KMoIn2F6 (Fm-3m) by MACE-MPA-0 (machine-learned potential) -> atomic volume 20 Å³/atom
Sr2ZrSnO6 (I4/m), +1.5% biaxial strain in the (001) plane by rigid-ion Morse (force field) -> atomic volume 14 Å³/atom
Ga2AlP2As (P3m1), at 2 GPa by AM05 -> atomic volume 21 Å³/atom
tetragonal K2SnCl6, -3% uniaxial strain along [001] by PET-MAD-S 1.6 (machine-learned potential) -> atomic volume 28 Å³/atom [experiment: unstrained K2SnCl6 (P4/mnc): volume 27.61 Å³/atom (diffraction)]
KAu5 (P6/mmm) by PET-OMAD-S (machine-learned potential) -> atomic volume 21 Å³/atom [experiment: volume 20.75 Å³/atom (diffraction)]
Be3MgO4 (Amm2) by MACE-MPA-0 (machine-learned potential) -> atomic volume 9 Å³/atom
TiGe (P6_3/mmc), started as wurtzite by DFT (r2SCAN) -> atomic volume 21 Å³/atom
In2GaP3 (P3m1) by DFT (r2SCAN) -> atomic volume 24 Å³/atom
ordered Sn0.5Si0.5O2 (Cc) by MACE-MPA-0+D3(BJ) (machine-learned potential) -> atomic volume 16 Å³/atom
ordered Ga0.5Al0.5Sb (P3m1) by DFT (LDA) -> atomic volume 28 Å³/atom
CdHgSe2 (P3m1) by PBE+D3 -> atomic volume 29 Å³/atom
NbTa (Cmmm) by DFT (PBEsol) -> atomic volume 18 Å³/atom